First-principles data

AlScInN3 (space group P3m1); DFT (PBE); εs 38
Al5PAs4 (space group R3m), +1% biaxial strain in the (0001) plane, other dimensions held; DFT (PBEsol); lowest ω_opt(Γ) (< 0 if imaginary) 52.15 cm^-1; average electronic part of the relative permittivity 9.397; isotropically averaged refractive index n(λ → ∞) 3.065
Bi₄Te₃SSe₂ (space group #6); PBE+D3(BJ); smallest first-neighbour distance of bismuth 2.741 Å; longest Bi–neighbour distance in the first coordination sphere 3.261 Å
SnHfSe₄, freestanding sheet; DFT-LDA; electron work function 6.1 eV
ilmenite-type NbLiO₃ (space group #148); revTPSS; hole effective mass (harmonic mean over directions) 1.725 m0
NbTiSi4 (space group C2/m); MACE-MPA-0 (machine-learned potential) (remark: without LO-TO splitting); highest-frequency Γ mode without LO–TO splitting 396 cm^-1
ordered CsCl₀.₅Br₀.₅ (space group #166); PET-OMat-S+D3(BJ) (machine-learned potential); enthalpy of formation -2.1 eV per atom
MoN (space group #194), under biaxial strain of +2% in the (0001) plane; revPBE; atomic volume 11 Å³ per atom [lab value: unstrained MoN (P63mc): volume = 10.01 Å³/atom (diffraction)]
ordered CuI₀.₂₅Cl₀.₇₅ (space group #215), under biaxial strain of -3% in the (111) plane; DFT (r2SCAN); lattice constant a 5.484 Å; mass density 4.921 g cm⁻³; average nearest-neighbor distance 2.333 Å; lattice strain perpendicular to the (111) planes 3.382 %
SnMgO₂ (space group #99); HSE06@PBE; theoretical min. direct gap 2.928 eV
CaF2 (space group Fm-3m), -0.75% uniaxial strain along [110]; DFT (r2SCAN); atomic volume 13 Å³ per atom [lab value: unstrained CaF2 (Fm-3m): volume = 13.59 Å³/atom (diffraction)]
YLaSe₃ (space group #156); DFT (PBEsol); enthalpy of formation -1.9 eV per atom
Ta₃SiGe₄ (space group #215); MACE-MPA-0 (machine-learned potential); atomic volume 24 Å³ per atom
Ga₃ScC₃ (space group #187); DFT (PBEsol); N(E) within ~0.2 eV of EF 0.565 states/eV per atom
Ba3TiO5 (space group I4/mcm), +0.5% biaxial strain in the (110) plane; PET-OMAD-S+D3(BJ) (machine-learned potential); ΔE vs. the undeformed cell 0.374 meV atom⁻¹; average in-plane stress (σxx + σyy)/2 (tensile > 0) 0.692 GPa
GaInSc₂Se₆ (space group #146), under biaxial strain of +2% in the (0001) plane; SevenNet-0 (machine-learned potential); ΔE vs. the undeformed cell 5.413 meV atom⁻¹; average in-plane stress (σxx + σyy)/2 (tensile > 0) 1.748 GPa
Hg₆SSe₂Te₃ (space group #156), sheared by +1.8% between the [0001] and [11̄00] axes; DFT (r2SCAN); theoretical E_gap 0.0 eV
ordered Ge₀.₄Si₀.₆ (space group #12), under biaxial strain of +2% in the (001) plane; Tersoff (force field); ΔE vs. the undeformed cell 8.634 meV atom⁻¹; average in-plane stress (σxx + σyy)/2 (tensile > 0) 3.209 GPa
RhO₂ (space group #141); DFT (r2SCAN) (remark: doubtful: it includes the strain energy of another functional's geometry); energy relative to the rutile phase 238.5 meV atom⁻¹
MnMgO₂ (space group #141); DFT (r2SCAN); theoretical gap between occupied and unoccupied bands at the sampled k-points (may overestimate the band gap, reported as 0 below 0.1 eV) 2.05 eV
tetragonal BaPbO3 (space group I4/mcm); DFT (PBE); atomic volume 17 Å³ per atom [lab value: BaPbO3 (C2/m): volume = 15.47 Å³/atom (diffraction)]
GaSbSeTe₂ (space group #160); PBE+D3(BJ); mass density 6.447 g cm⁻³; average nearest-neighbor distance 2.843 Å; lattice constant a 4.051 Å; cell parameter along the c axis 28.57 Å; average nearest-neighbor distance at the 6-coordinate Ga site 2.790 Å
ordered Mg₀.₂₅Hg₀.₇₅Se (space group #6); DFT (PBEsol); atomic volume 28 Å³ per atom
PtHfSe₂Te₂ (space group #10); DFT (r2SCAN); enthalpy of formation -0.7 eV per atom
Ti₂NbSi₆ (space group #21), ε_[010] = -1.5%, uniaxial; DFT (PBE); atomic volume 14 Å³ per atom
Rh2NiAgAl12 (space group I4/mmm), at 4 GPa; DFT-LDA; theoretical E_gap 0.0 eV
ordered Ge₀.₂₅Si₀.₇₅ (space group #156), under biaxial strain of +1.2% in the (0001) plane; DFT (PBEsol) (remark: doubtful: the gap is so narrow that the bands may be inverted); hole effective mass (harmonic mean over directions) 0.191 m0
rhombohedral AlLaO₃; GW (G0W0 from PBE); theoretical min. direct gap 6.040 eV [lab value: band gap = 5.6 eV (single crystal, optical measurement)]
Sr2Fe2As3 (space group C2/m); DFT (PBE); atomic volume 23 Å³ per atom
B2 CoAl (space group Pm-3m), +0.5% biaxial strain in the (001) plane; DFT-LDA; atomic volume 11 Å³ per atom
WZrS4 (space group C2); DFT (PBE); energy relative to the I4̄ ordering -69.72 meV atom⁻¹
Al₃Ni (space group #166); DFT (PBE); N(E) within ~0.2 eV of EF 0.318 states/eV per atom; mean magnitude of the group velocity on the Fermi surface 6.608 10⁵ m/s